{"formula": "FeCo₃NiAl₃", "sg": "R3̄m", "xc": "DFT (PBE)", "largest atomic moment [μB]": 2.66, "magnetisation [T]": 0.67, "size of the spin polarisation at Fermi level [%]": 27, "lead of parallel spins over the best other order [meV per magnetic atom]": 39}
{"formula": "Ba2CaWO6", "sg": "Fm-3m", "xc": "HSE06 hybrid DFT", "formation energy [eV per atom]": -2.85}
{"formula": "MnWO₃F₃", "sg": "P1", "xc": "r2SCAN+U", "net magnetic moment [μB per atom]": 0.00}
{"formula": "NiMnS₂", "sg": "P3̄m1", "case": "transition: Curie", "xc": "r2SCAN disordered spins, mean field", "mean-field Curie temperature from disordered spins [K]": 888}
{"formula": "laitakarite (Bi4Se3)", "sg": "R-3m", "xc": "DFT (PBE)", "volume [Å³ per atom]": 31.8, "experiment": "volume = 30.08 Å³/atom (diffraction)"}
{"formula": "cubic Laves phase CeAl₂", "xc": "r2SCAN meta-GGA", "volume [Å³ per atom]": 21.1, "experiment": "volume = 21.74 Å³/atom (diffraction)"}
{"formula": "K3As11", "sg": "R3", "xc": "HSE06 hybrid DFT", "calculated band gap [eV]": 1.79}
{"formula": "LaZnSn", "sg": "P6₃/mmc", "xc": "r2SCAN meta-GGA", "density [g/cm³]": 6.77, "energy above competing phases [meV/atom]": 45, "cohesive energy [eV/atom]": 3.61, "states at Fermi level [per eV per atom]": 0.66}
{"formula": "KCu₂Mo₂Cl₉", "sg": "P6̄", "xc": "r2SCAN meta-GGA", "formation energy [eV per atom]": -1.18}
{"formula": "VIr3Ge4", "sg": "Pm", "xc": "r2SCAN meta-GGA", "volume [Å³ per atom]": 15.8}
{"formula": "CrO₂", "sg": "Pnma", "xc": "r2SCAN meta-GGA", "volume [Å³ per atom]": 10.3, "experiment": "CrO2 (P42/mnm): volume = 9.50 Å³/atom (diffraction)"}
{"formula": "Ca₃PtI₄", "sg": "P3̄m1", "xc": "r2SCAN+rVV10", "formation energy [eV per atom]": -1.51}
{"formula": "LaIrAl4Si2", "sg": "P4/mmm", "xc": "r2SCAN meta-GGA", "formation energy [eV per atom]": -0.72}
{"formula": "CaCrSb", "sg": "P4/nmm", "case": "double counting: following, kelvin: 600", "xc": "PBEsol+DMFT at 600 K", "magnetic ions' share of the states at the poorer edge of the gap by DMFT, taken as 0 if there is no gap or a wide band sets it [%]": 15}
{"formula": "BaIrH₇", "sg": "Imm2", "xc": "r2SCAN meta-GGA", "volume [Å³ per atom]": 12.0}
{"formula": "SiI₃F₅", "sg": "Cm", "xc": "r2SCAN+D4", "net magnetic moment [μB per atom]": 0.00}